DFT results

formula; space group; case; experimental value; functional; theoretical minimum direct band gap [eV]
beta-GaAlO3 (1 0 0); C2/m; t_film = 17.9 Å; GaAlO3 (alloy, R-3c): band gap = 6.45 eV (film, XPS energy-loss onset); HSE06@PBE; 4.897
LiAsSe2; C2/m; (110) surface, 5.4 Å film; bulk LiAsSe2 (Cc): band gap = 1.06 eV (powder); DFT-LDA; 0.394
AlNO4 (1 0 0); I-4; t_film = 6.9 Å; -; r2SCAN+rVV10; 2.692
ordered Ge0.5Si0.5O2; C222_1; -; -; optB88-vdW; 4.094
tin diselenide (1 1 0); I-42d; t_film = 17.8 Å; bulk SnSe2 (CdI2 type, P-3m1): smallest direct gap = 1.62 eV (single crystal, 300 K, forbidden direct transitions, optical absorption edge); HSE06@PBE; 2.001
ordered Cd0.5Hg0.5Te (11-20); P3m1; t_film = 11.5 Å; -; SCAN; 1.060
AlBAs2 (11-20); R3m; t_film = 16.7 Å; -; r2SCAN meta-GGA; 0.970
MgPbO2 (1 0 0); P4/nmm; t_film = 9.6 Å; -; r2SCAN meta-GGA; 1.798
ordered Mg0.5Cd0.5Cl2; C2/m; -; -; HSE06 hybrid DFT; 5.544
corundum-type indium(III) oxide (0001); -; t_film = 7.3 Å; bulk In2O3 (bixbyite, Ia-3): band gap = 2.9 eV (direct); r2SCAN+D4; 2.124
CsRbAu2Se2; Amm2; (010) surface, 7.2 Å film; -; GGA-PBE; 1.684
silver thiophosphate (1 0 0); Pmn2_1; t_film = 3.8 Å; bulk Ag3PS4 (Pmn21): band gap = 2.43 eV (powder, diffuse reflectance); GGA-PBEsol; 1.870